Computed values

* MgCa4Se5 in #166: mBEEF calculated min. direct gap 3.648 eV
* Fr2AgAsCl6 in Fm-3m: r2SCAN+rVV10 volume per atom 28.2 A^3/atom
* ordered Mg0.5Cd0.5S in #122: GAM calculated electronic band gap 2.41 eV
* Al8PtPd3 in #221: GGA-PBEsol (remark: doubtful) near-Fermi-level density of states (DOS, window half-width ≈ 0.4 eV) 0.339 states/eV per atom
* K4HClBr2 in #10: HSE06 hybrid DFT E_form -1.52 eV/atom
* InCu5 in #155: r2SCAN meta-GGA near-Fermi-level density of states (DOS, window half-width ≈ 0.2 eV) 0.283 states/eV per atom, intraband plasma frequency ω_p (isotropic average) 8.002 eV, intraband plasma frequency ω_p (E ∥ ab) 7.664 eV, Drude plasma energy ħω_p along the c axis 8.640 eV, product of resistivity and electron mean free path, averaged over directions 8.667 10⁻¹⁶ Ω m², ab-plane ρ × λ 9.348 10⁻¹⁶ Ω m²
* BiSnInAu3 in #146: GGA-PBEsol volume per atom 22.7 A^3/atom
* AlFeMnMo in #99, +3.6% equibiaxial strain in (100): LAK volume per atom 13.6 A^3/atom
* CdMoN2 in P63/mmc: HSE06 hybrid DFT near-Fermi-level density of states (DOS, window half-width ≈ 0.2 eV) 0.025 states/eV per atom
* Zn6Pt4ScY in #71: HSE06 hybrid DFT calculated electronic band gap 0.00 eV
* NdKSe2 in #166: GGA-PBEsol calculated density 4.755 g/cc, mean distance to the closest neighbouring atom 3.019 Å, cell parameter a 4.283 Å, cell parameter along the c axis 22.51 Å, ⟨d⟩ from the Nd site to its 6 NNs 2.925 Å; vs experiment: a = 4.313 Å (single crystal, 300 K, single-crystal X-ray diffraction)
* Ca3SnSe4 in P4/mmm, at 2 GPa: HSE06 hybrid DFT cell parameter a 4.168 Å, cell parameter along the c axis 11.83 Å, calculated density 4.484 g/cc, mean distance to the closest neighbouring atom 2.942 Å, smallest first-neighbour distance of selenium 2.933 Å, maximum first-shell Se–neighbour separation r_max 2.981 Å
* ordered Cs0.5Rb0.5Te in #26: HSE06 hybrid DFT minimum optical phonon frequency ω_min at the Γ point (imaginary modes negative) 26.54 cm-1
* NiYLiSi in #216: MACE-MPA-0 (machine-learned potential) longitudinal wave speed c_L in a polycrystal 6.024 km/s, polycrystalline shear wave velocity 3.417 km/s, Debye temperature from elastic constants 455.5 K
* AlGa5PSb5 in #156: GGA-PBEsol volume per atom 27.2 A^3/atom
* WZrS3Te in #156: rVV10 minimum optical phonon frequency ω_min at the Γ point (imaginary modes negative) 20.41 cm-1
* PdBaAs in #187: HSE06 hybrid DFT near-Fermi-level density of states (DOS, window half-width ≈ 0.2 eV) 0.365 states/eV per atom, mean carrier speed at the Fermi energy 7.044 10⁵ m/s
* Al2YSc2N5 in #160, biaxially strained by +3% in the (0001) plane, cell otherwise fixed: HSE06 hybrid DFT (remark: without LO-TO splitting) maximum zone-center phonon frequency (no LO-TO splitting) 690 cm-1
* AgPd in #227: HSE12 (remark: doubtful) near-Fermi-level density of states (DOS, window half-width ≈ 0.2 eV) 0.249 states/eV per atom
* Ga2In3Sb3Te3 in #25: r2SCAN meta-GGA calculated density 5.418 g/cc, mean distance to the closest neighbouring atom 2.697 Å, cell parameter a 4.431 Å, b-axis length 13.49 Å, cell parameter along the c axis 6.317 Å, average nearest-neighbor distance around Ga (CN = 4) 2.669 Å
* AlGaBNAs2 in #8: HSE06 hybrid DFT E_form -0.20 eV/atom
* ZnSiN2 in #166, at 4 gigapascals: r2SCAN meta-GGA calculated min. direct gap 3.512 eV
* Al2CuSe3Br in #8: B3PW91 calculated electronic band gap 2.75 eV
* Heusler AlNi2Ta, +1% equibiaxial strain in (001): PET-MAD-S 1.6 (machine-learned potential) volume per atom 13.1 A^3/atom
* Al7Ti in #10: HSE06 hybrid DFT (remark: doubtful) near-Fermi-level density of states (DOS, window half-width ≈ 0.2 eV) 0.412 states/eV per atom
* Ag2BaSeTe in #156: GGA-PBEsol (remark: doubtful: the cell is unstable against strain in DFT) elastic constant C11 76.42 GPa, elastic constant C12 37.29 GPa, elastic constant C13 34.64 GPa, elastic constant C33 75.33 GPa, elastic constant C44 -23.75 GPa
* VRb2Cl3F in #71: PBEsol+SOC (remark: not the ground state) magnetic moment per atom 0.43 μB/atom
* Hf4RhZn in P4/mmm: HSE06 hybrid DFT calculated electronic band gap 0.00 eV
* VScO4 in #13: GGA-PBEsol average electron effective mass 2.98 m_e
* InAlBP3 in Cm, +2.4% uniaxial strain along [010]: PBEsol+D3 energy difference ΔE with respect to the unstrained lattice 4.426 meV per atom, tension-positive uniaxial stress 3.132 GPa
* SnCdAgCuS2Se2 in #1: AM05 volume per atom 24.0 A^3/atom
* SiSn in P-6m2, at 2 GPa: HSE06 hybrid DFT calculated min. direct gap 0.764 eV